When a sheet of Bi2Te2Se (+1.5% biaxial strain in its plane) is calculated with r2SCAN, the theoretical minimum vertical band gap is 1.398 eV.
When wurtzite InN in P63mc ((0001) plane strained biaxially by +1.5%) is calculated with r2SCAN (remark: doubtful: the gap is so narrow that the bands may be crossed or inverted), the theoretical minimum vertical band gap is 0.059 eV. In the lab, unstrained InN (P63mc) shows a band gap of 0.7 eV (300 K, direct).
When t-Se (uniaxially strained by +2% along [11-20]) is calculated with PBE+D3(BJ) (remark: doubtful: it relaxed to a cell whose proportions differ from the given one's by over 8%), the theoretical minimum vertical band gap is 0.557 eV. As measured, unstrained Se (P3221) has a smallest direct gap of 1.95 eV (at an unstated temperature).
We ran HSE06 on ordered PbS0.375Se0.625 in Pm ((001) plane strained biaxially by +0.8%) and found that its theoretical minimum vertical band gap is 0.889 eV.
When zinc-blende InP ((001) plane strained biaxially by -1.5%) is calculated with GW (G₀W₀@PBE), the theoretical minimum vertical band gap is 1.238 eV. Experiment gives unstrained InP (sphalerite, F-43m) a band gap of 1.35 eV (at Γ).
We ran HSE06 on PbCsBr2Cl in P4/mmm ((110) plane strained biaxially by +1%) and found that its theoretical minimum vertical band gap is 1.946 eV. Experimentally, unstrained PbCsBr2Cl (alloy, Pnma) has a band gap of 2.59 eV.
We ran PBEsol on ordered Sc0.6In0.4N in R-3m ((0001) plane strained biaxially by +1.6%) and found that its theoretical minimum vertical band gap is 1.269 eV.
We ran HSE06 on Sr2BiTaO6 in Pmm2 (at 2 GPa) and found that its theoretical minimum vertical band gap is 3.169 eV.